DFT results

CuKAsO4 [I-4] (element: K) was studied in r²SCAN, where its hull distance of the fully K-depleted structure equals 124 meV/atom.
Within DD-RSH-CAM with spin-orbit coupling, TlOCl [Pmmn] is found to have a theoretical Eg^dir − Eg (DD-RSH-CAM) of 0.36 eV.
Cs2ScInBr6 [P-6m2] was studied in HSE06, where its theoretical Eg equals 2.3 eV.
Be2RbCN3 [Pmma] was studied in r2SCAN+rVV10, where its ΔEf equals -0.7 eV/atom.
Within r²SCAN, SnHgCa2 [Fm-3m] is found to have an atomic volume of 28 Å^3/atom.
PdSr2 [Fm-3m] was studied in r²SCAN, where its ΔEf equals -0.4 eV/atom.
Within r²SCAN, NiMnSb [P63/mmc] is found to have a mass per unit volume of 8.38 g cm⁻³, an E_hull (compound itself excluded from the hull) of 270 meV/atom, a cohesive energy per atom of 3.59 eV/atom and an electronic DOS g(EF) of 0.61 per eV per atom. In the lab, NiMnSb (C1_b half-Heusler, F-43m) shows a density of 7530 kg/m³.
Within r²SCAN, magnesium silicon arsenide [C222] is found to have an atomic volume of 23 Å^3/atom.
molybdenum [Im-3m] was studied in r²SCAN, where its atomic volume equals 16 Å^3/atom. As measured, it has a volume of 15.57 Å³/atom (diffraction).
Within r²SCAN, RuV3Ba2As4 [C2/m] is found to have a magnetization M of 0.0 μB/atom.
Within r²SCAN, MgLi2O2 [P21/c] is found to have a mass per unit volume of 2.50 g cm⁻³, an E_hull (compound itself excluded from the hull) of 125 meV/atom and a cohesive energy per atom of 4.36 eV/atom.
Within r²SCAN, Mn2KF6 [C2] (remark: the magnetic order is undecided) is found to have a magnetization M of 1.0 μB/atom.
LiNaSe [Pnma] was studied in r2SCAN+rVV10, where its ΔEf equals -1.4 eV/atom.
NiLiH2 [P4/mmm] was studied in r²SCAN, where its mass per unit volume equals 3.95 g cm⁻³, its cohesive energy per atom equals 2.97 eV/atom and its electronic DOS g(EF) equals 0.17 per eV per atom.
BaLuCuFeO5 [P4mm] was studied in r2SCAN+U, where its magnetization M equals 0.0 μB/atom.
Within r²SCAN, Cd3Zn [R-3m] is found to have a magnetization M of 0.0 μB/atom.
In2LiF7 [Aem2] was studied in r²SCAN, where its theoretical smallest valence-to-conduction band separation at the same k-point equals 5.54 eV.
W2HgCl6 [Fm-3m] was studied in r2SCAN+rVV10, where its ΔEf equals -0.5 eV/atom.
TaRbS3 [P63mc] was studied in r²SCAN, where its mass per unit volume equals 4.48 g cm⁻³, its E_hull (compound itself excluded from the hull) equals 23 meV/atom and its cohesive energy per atom equals 4.80 eV/atom.
InCaKSb2 [I-4m2] was studied in HSEsol, where its atomic volume equals 34 Å^3/atom.
Within r²SCAN, WZnMg2O6 [R3] is found to have a magnetization M of 0.0 μB/atom.
TiFeBr2F5 [Cmmm] was studied in r2SCAN+U, where its max. atomic moment equals 3.84 μB, its saturation magnetization equals 0.31 T and its energy of the lowest non-ferromagnetic order relative to the ferromagnetic state equals 0.0 meV per magnetic atom.
Within r2SCAN+U+rVV10, ferric chloride [Im-3] is found to have a theoretical Eg of 2.0 eV.
Within DD-r2SCANH with spin-orbit coupling, cesium hexafluoroaluminate [R-3] is found to have a bandgap difference (lowest direct − fundamental, DD-r2SCANH) of 0.10 eV.
ordered Cs0.5Na0.5MnAs [P4/nmm] was studied in r2SCAN+rVV10, where its mass per unit volume equals 4.76 g cm⁻³, its E_hull (compound itself excluded from the hull) equals 8 meV/atom and its cohesive energy per atom equals 3.16 eV/atom.
TaSCl [R3m] was studied in r2SCAN+rVV10, where its theoretical smallest valence-to-conduction band separation at the same k-point equals 1.33 eV.
Co2MnV [Fm-3m] was studied in r²SCAN, where its mass per unit volume equals 7.82 g cm⁻³, its cohesive energy per atom equals 4.55 eV/atom and its electronic DOS g(EF) equals 0.656 per eV per atom.
Within r2SCAN+rVV10, Na3LaBi2 [I-42d] is found to have an atomic volume of 36 Å^3/atom.
Within r²SCAN, Sn4Pd [Ccce] is found to have a ΔEf of -0.1 eV/atom. As measured, Sn4Pd (Ccce) has a formation enthalpy of -0.2798 eV/atom.
Within r2SCAN+rVV10, NaBiCu2O4 [P4/mmm] is found to have a mass per unit volume of 7.38 g cm⁻³, an E_hull (compound itself excluded from the hull) of 78 meV/atom and a cohesive energy per atom of 4.00 eV/atom.
Within r²SCAN, AgNaF6 [R-3] is found to have an atomic volume of 14 Å^3/atom.
Sb3O4F [P2/c] was studied in r2SCAN+rVV10, where its shear modulus equals 24 GPa and its E equals 61 GPa.